First-principles data

Within r2SCAN, RbTaNiAs2 in I-4m2 is found to have a formation enthalpy of -0.6 eV/atom.
Within optB86b-vdW, Cs2PdBr6 in P-3m1 is found to have a formation enthalpy of -1.0 eV/atom.
Within r2SCAN, tetragonal VNiP in P4/nmm, #129 is found to have a formation enthalpy of -0.8 eV/atom.
tetragonal CsRbAl2Ti2O8 in P-4, #81 was studied in r2SCAN, where its formation enthalpy equals -3.1 eV/atom.
Within r2SCAN, cubic Hf2TcCu in Fm-3m, #225 is found to have a formation enthalpy of -0.4 eV/atom.
Within HSE06+D3, Bi2Se3 in P21/m is found to have a formation enthalpy of -0.4 eV/atom. Experiment gives Bi2Se3 (R-3m) a formation enthalpy of -33.9 kcal/mol (298 K, free-energy function of solid estimated, Knudsen effusion).
Within r2SCAN, hexagonal Na3Ta3O6(BO3)2 in P-62m, #189 is found to have a formation enthalpy of -2.8 eV/atom.
cubic Ti3O4 in Fd-3m, #227 was studied in r2SCAN, where its formation enthalpy equals -2.9 eV/atom.
rhombohedral GaAlGe2Te2 in R3m, #160 was studied in r2SCAN, where its formation enthalpy equals -0.3 eV/atom.
Within PBE, tetragonal MgInAlS4 in I-4, #82 is found to have a formation enthalpy of -1.0 eV/atom.
Within r2SCAN, rhombohedral Li3YCl6 in R3, #146 is found to have a formation enthalpy of -2.3 eV/atom.
orthorhombic BiZnPd2O6 in Cccm, #66 was studied in r2SCAN+rVV10, where its formation enthalpy equals -1.0 eV/atom.
Within r2SCAN+rVV10, tetragonal CsK(OH)2·4H2O in P4mm, #99 is found to have a formation enthalpy of -1.3 eV/atom.
Within HSE06, YAs in F-43m is found to have a formation enthalpy of -1.2 eV/atom. Experiment gives YAs (Fm-3m) a formation enthalpy of -324 kJ/mol (298 K, thermochemical tables).
Fe4Pt9Au3 in P4/mmm was studied in r2SCAN, where its formation enthalpy equals -0.2 eV/atom.
Within PBE, Rb3BO3 in P63/m is found to have a formation enthalpy of -1.9 eV/atom.
Within r2SCANh, monoclinic PbThO2(TeO3) in Cm, #8 is found to have a formation enthalpy of -2.3 eV/atom.
triclinic RbAlGe2O6 in P1, #1 was studied in r2SCAN+rVV10, where its formation enthalpy equals -2.3 eV/atom.
Within r2SCAN, triclinic K4(CO3)(O2) in P-1, #2 is found to have a formation enthalpy of -1.6 eV/atom.
trigonal Ge5Sb2Te5 in P3m1, #156 was studied in r2SCAN+D4, where its formation enthalpy equals 0.0 eV/atom.
Within r2SCAN, orthorhombic Li2BaCaI6 in Amm2, #38 is found to have a formation enthalpy of -1.7 eV/atom.
Within r2SCAN, WMo2Rh6Zn in P21/m (no spin) is found to have a formation enthalpy of -0.2 eV/atom.
UNbO4Cl2 in P-1 was studied in r2SCAN+rVV10, where its formation enthalpy equals -2.8 eV/atom.
tetragonal Ag2SrSnSe4 in I-42m, #121 was studied in HSE06, where its formation enthalpy equals -0.8 eV/atom.
monoclinic Fe10B3 in C2/c, #15 was studied in r2SCAN, where its formation enthalpy equals -0.1 eV/atom.
triclinic KAs3O4Cl2 in P1, #1 was studied in r2SCANh, where its formation enthalpy equals -1.4 eV/atom.
monoclinic CoFe3Mo4O16 in Cm, #8 was studied in r2SCAN+U, where its formation enthalpy equals -1.8 eV/atom.
Within PBE, NaRhS2 in R-3m is found to have a formation enthalpy of -0.8 eV/atom.
Within r2SCAN+D4, rhombohedral SiCl2 in R-3, #148 is found to have a formation enthalpy of -1.1 eV/atom.
orthorhombic KLi2NbO4 in Ama2, #40 was studied in r2SCAN, where its formation enthalpy equals -2.5 eV/atom.
trigonal Sc4Ta3N5 in P-3m1, #164 was studied in PBEsol, where its formation enthalpy equals -1.6 eV/atom.
Within PBE, hexagonal ZrPtGa in P-62c, #190 is found to have a formation enthalpy of -1.0 eV/atom.